Formula, Symmetry, Case, Theory, Remark, Result, observed
copper(III) fluoride (CuF₃), No. 167, -1.2% biaxial strain parallel to (101̄0), PBEsol+DMFT, -, largest paramagnetic-state d-shell local moment at long times 1.781 Bohr magnetons; largest unscreened (instantaneous) d-shell local moment 1.832 Bohr magnetons, -
TiV₂WN₄, No. 156, -, r2SCAN+SOC, -, cell volume per atom 9.2 Å3/atom, -
Zn₂CdHgS₃Se, No. 6, -1.2% biaxial strain parallel to (001), GGA-PBEsol, -, strain-induced change in total energy 2.020 meV/atom; mean in-plane normal stress in the tension-positive convention -1.192 GPa, -
Li₂ScBS₄, No. 82, -, rSCAN, -, calculated band gap Eg 2.61 eV, -
SiGe, R3m, -, MS1, -, calculated band gap Eg 1.04 eV, "Si0.5Ge0.5 (alloy, amorphous): optical gap = 1.43 eV (film, hydrogenated a-Si,Ge:H, about 50 at.% Ge, magnetron sputtered, Tauc plot)"
black phosphorus, -, -, vdW-DF2, -, cell volume per atom 22.7 Å3/atom, "volume = 19.03 Å³/atom (293 K, diffraction)"
Ca4H6BrCl, C2/m, -0.75% biaxial strain in the (010) plane, r2SCAN meta-GGA, -, strain-induced change in total energy 0.473 meV/atom; mean in-plane normal stress in the tension-positive convention -0.709 GPa, -
CsKGa₂S₄, No. 97, -, r2SCAN-L, -, electron effective mass 0.48 m_e, -
TiVC, No. 166, -, SevenNet-0 (machine-learned potential), -, incompressibility 155 GPa, -
cobalt monosilicide (CoSi), No. 71, -, RPA@r2SCAN, doubtful: it includes the strain energy of another functional's geometry, formation energy -0.28 eV atom⁻¹, CoSi (P213): formation enthalpy = -100 kJ/mol (298 K)
K₆O₂S, No. 162, at a pressure of 6 GPa, GGA-PBEsol, without LO-TO splitting, top zone-centre optical mode 354 cm⁻¹, -
InGaAlBSb₄, No. 6, -, TASK, -, density of states N(E) averaged over approximately EF ± 0.4 eV 0.039 states/eV per atom, -
CdHg₂Zn₂Se₅, No. 119, -2% biaxial strain parallel to (001), Stillinger-Weber (force field), -, strain-induced change in total energy 5.790 meV/atom; mean in-plane normal stress in the tension-positive convention -1.805 GPa, -
TaPt5, C2/m, +1.5% biaxial strain in the (001) plane, r2SCAN meta-GGA, -, cell volume per atom 15.7 Å3/atom, -
Co₂MnNiB₂, No. 42, -, HSE06 hybrid DFT, -, calculated band gap Eg 0.00 eV, -
double perovskite NaLa₂TaO₆, -, "ε_biax = -2.4% in the (010) plane, all other strains zero", GGA-PBEsol, -, calculated min. direct gap 4.048 eV, -